Calculated properties

| crystal | space group | system | functional | remark | calculated E_gap [eV] | experiment |
|---|---|---|---|---|---|---|
| ordered Sn0.5Ge0.5N | Ima2 | - | PBE0@PBE | - | 1.88 | - |
| HfNbCN | R3m | on the lattice of HfWCN | PBEsol | - | 0.00 | - |
| Zn3Sc2O6 | R3m | - | r2SCAN | - | 2.51 | - |
| MoSTe | R3m | - | PBE+D3(BJ) | - | 0.36 | - |
| cubic perovskite PbTiO3 | - | - | B3LYP | - | 3.12 | - |
| BaHfSi3O9 | P-6c2 | -0.8% biaxial strain in the (0001) plane | r2SCAN | - | 5.46 | - |
| PbCdSeTe | R3m | +3% uniaxial strain along [11-20], other dimensions held | PBEsol | - | 0.00 | - |
| cubic BaCl2 | Fm-3m | - | r2SCAN | - | 6.00 | - |
| ScAlN2 | P-6m2 | - | LDA | - | 1.62 | - |
| ordered InSe0.75S0.25 | P3m1 | - | PBEsol0 | - | 1.70 | - |
| ordered PbS0.6Se0.4 | R-3m | +3% biaxial strain in the (0001) plane | PBEsol | - | 0.00 | - |
| SnPbSeTe | R3m | -2.4% uniaxial strain along [0001] | HSE06 | - | 0.34 | - |
| MnWCoNi | Fmmm | +1.5% biaxial strain in the (001) plane, other dimensions held | vdW-DF-cx | - | 0.00 | - |
| Zr3Si5C8 | P-4 | - | HSE06@PBE | - | 1.15 | - |
| CdZn3S2Se2 | Cmm2 | +1.6% biaxial strain in the (100) plane | PBE | - | 1.01 | - |
| stannite Cu2ZnGeS4 | I-42m | on the lattice of Cu2ZnSnS4 | HSEsol | - | 1.31 | unstrained Cu2ZnGeS4 (stannite, I-42m): band gap 2.25 eV (300 K, direct) |
| SrAgPO4 | Cmcm | - | HSE06@PBE | - | 3.70 | - |
| ordered In0.5Ga0.5P | P3m1 | -1% uniaxial strain along [0001] | GW (G0W0 from PBE) | - | 1.27 | unstrained In0.5Ga0.5P (phase not stated): band gap 1.86 eV (lattice-matched to GaAs; varies with ordering) |
| SnGeSe2 | - | sheet, +1.2% biaxial strain in its plane | PBE | doubtful: the k-points may have missed a band edge, or a crossing of bands | 1.23 | - |
| WMoS2Te2 | P3m1 | -1.6% uniaxial strain along [1-100] | HSE06@PBE | - | 0.66 | - |
| MgZn4S3Se2 | R3m | - | rSCAN | - | 2.28 | - |
| NiBi2S2Te2 | - | 2D form | PBE | doubtful: the gap is so narrow that the bands may be crossed or inverted | 0.08 | - |
| benitoite-type BaZrSi3O9 | - | on the lattice of BaTiSi3O9 | PBE | - | 4.98 | - |
| Chevrel-phase Mo6SnS8 | - | +0.8% uniaxial strain along [0001] | PBEsol | - | 0.00 | unstrained Mo6SnS8 (R-3): band gap 0 eV (a metal, no gap) |